We ran HSE on Ga2ScYN4 (C2/m) (with the lattice vectors of YScIn2N4) and found that its calculated band gap E_g is 2.38 eV.
When ordered In0.25Al0.75P0.5Sb0.25As0.25 (Amm2) is calculated with PET-MAD-S 1.6 (machine-learned potential), the polycrystalline longitudinal elastic wave velocity v_l is 5.326 km/s, the S-wave velocity of the polycrystalline material is 2.961 km/s and the Θ_D (elastic) is 338.5 K.
When Ga2O3 (R3m) is calculated with HSEsol, the calculated band gap E_g is 3.69 eV. As measured, Ga2O3 (C2/m) has a band gap of 4.9 eV (bulk).
When ZnGeO3 (Amm2) is calculated with RPA@r2SCAN, the enthalpy of formation is -1.77 eV atom⁻¹.
We ran PET-OMAD-S (machine-learned potential) on tetragonal SiS2 and found that its C44 is 30.76 GPa, its ν_VRH is 0.241, its polycrystalline longitudinal elastic wave velocity v_l is 4.313 km/s, its S-wave velocity of the polycrystalline material is 2.520 km/s and its Θ_D (elastic) is 298.0 K.
When PNO2Br6 (C2/m) is calculated with optB88-vdW, the lowest q = 0 optical phonon frequency ν_opt (minus sign if imaginary) is -625.6 cm-1.
When ordered Ba0.5Ca0.5AuSb (P-3m1) is calculated with HSE, the bulk elastic modulus is 52 GPa.
We ran GW (G0W0 from HSE06) on Ba2InO3F (P4/nmm) (+1% biaxial strain in the (001) plane) and found that its calculated band gap E_g is 4.15 eV. In the lab, unstrained Ba2InO3F (P4/nmm) shows a band gap of 4.28 eV (powder, diffuse reflectance).
We ran GGA-PBEsol on Mg4CsSb3 (P4/mmm) and found that its Θ_D (elastic) is 206.7 K.
When NiRhCoAl (Pmmm) is calculated with HISS (remark: doubtful), the average volume per atom is 12.8 Å³/atom.
We ran HSE on ordered InAs0.8Sb0.2 (R3m) (uniaxial [11-20] strain of -0.75%) and found that its average volume per atom is 29.7 Å³/atom.
We ran BEEF-vdW on Al6Ag (C2/m) and found that its mean density of states in a window of roughly ±0.2 eV centred on E_F is 0.399 states/eV per atom.
When LaRa2AsO6 (Fm-3m) is calculated with GGA-PBEsol, the bulk elastic modulus is 136 GPa.
We ran rVV10 on AlGaS2Se (Cm) (+0.5% isotropic strain within the (100) plane) and found that its lowest q = 0 optical phonon frequency ν_opt (minus sign if imaginary) is 87.85 cm-1.
When LiScBr4 (P2/m) is calculated with HSE06+D3, the D_calc is 3.681 g/cc, the ⟨d_NN⟩ is 2.641 Å, the length of lattice vector a is 6.769 Å, the cell length b is 3.874 Å, the c is 6.713 Å and the β (conventional cell) is 107.8 degrees.
We ran r²SCAN on zinc-blende CdO (under 12 GPa pressure) (remark: without LO-TO splitting) and found that its top zone-centre optical mode is 408 cm-1. As measured, CdO (rocksalt, Fm-3m) at ambient pressure has a highest zone-centre phonon of 262 cm⁻¹ (infrared measurements).
When ZnSrSi (P63/mmc) is calculated with PET-OMat-S (machine-learned potential), the enthalpy of formation is -0.43 eV atom⁻¹.
When ordered Zr0.5Ti0.5C (P4/mmm) is calculated with WC, the average volume per atom is 11.5 Å³/atom.
We ran HSE06+D3(BJ) on GaSnSe3 (P-31m) (remark: doubtful: it includes the strain energy of another functional's geometry) and found that its enthalpy of formation is -0.37 eV atom⁻¹.
We ran optB88-vdW on ordered Hf0.5Ti0.5Te2 (P2/m) and found that its lowest q = 0 optical phonon frequency ν_opt (minus sign if imaginary) is 72.13 cm-1.
When NiCo3Fe6 (Amm2) is calculated with r²SCAN, the ν_VRH is 0.295, the polycrystalline longitudinal elastic wave velocity v_l is 6.166 km/s, the S-wave velocity of the polycrystalline material is 3.325 km/s and the Θ_D (elastic) is 491.0 K.
When InCrAg2O4 (C2/m) is calculated with r2SCAN0 (remark: not the ground state), the magnetic moment is 0.00 μ_B/atom.
When SnMgCuAgTe4 (I-4) (uniaxial [001] strain of +2%) is calculated with r2SCAN+D3(BJ)-ATM, the total energy per atom referenced to zero strain is 1.120 meV/atom and the σ_uniaxial (tensile > 0) is 0.589 GPa.
We ran MACE-MPA-0 (machine-learned potential) on epsilon-Ti2N (-3% (110) biaxial strain, out-of-plane dimension fixed) (remark: without LO-TO splitting) and found that its top zone-centre optical mode is 650 cm-1.